Simulation summary

At the PET-OMat-S (machine-learned potential) level, Se in Pmma (-0.75% biaxial strain in the (010) plane) (remark: doubtful: it relaxed to a cell whose proportions differ from the given one's by over 8%) shows a volume of 25 A^3/atom. When unstrained Se (P21/c) is measured, the volume is 28.47 Å³/atom (173 K, diffraction).
At the PBEsol level, hexagonal SiO₂ in P6₂22 (+1% axial strain in the [0001] direction) shows a volume of 14 A^3/atom. In experiments on unstrained SiO2 (P6222), the volume is 13.23 Å³/atom (diffraction).
According to PET-OMat-S+D3(BJ) (machine-learned potential), trigonal Ag₂CeAs₂ in P-3m1 has a volume of 21 A^3/atom.
According to PET-MAD-S 1.6 (machine-learned potential), pyrite-type HAlO₂ (P213 before optimization) has a volume of 7 A^3/atom. Experiment gives HAlO2 (Pnma) a volume of 7.38 Å³/atom (diffraction).
At the PET-OMat-S (machine-learned potential) level, trigonal Ru₂Rh₃Co₃ in P3m1 (+3% (0001) biaxial strain) shows a volume of 14 A^3/atom.
At the r2SCAN level, cubic Cs₂RbYF₆ in Fm-3m shows a volume of 22 A^3/atom. In the lab, it shows a volume of 22.29 Å³/atom (diffraction).
At the PBE level, cubic Cs₂LiInBr₆ in Fm-3m (1.5 GPa) shows a volume of 32 A^3/atom.
At the PBE+D3(BJ) level, InAlPSb in P3m1 shows a volume of 27 A^3/atom.
At the EAM (force field) level, CoAg2Cu in P2/m shows a volume of 15 A^3/atom.
According to AM05, Cd2TeS in P-4m2 has a volume of 29 A^3/atom.
According to vdW-DF-cx, rock salt CoO (remark: not the ground state) has a volume of 9 A^3/atom. Measurements on it find a volume of 9.71 Å³/atom (diffraction).
According to PBEsol, monoclinic RbSO₂F in P2₁/m has a volume of 19 A^3/atom. When it is measured, the volume is 19.46 Å³/atom (diffraction).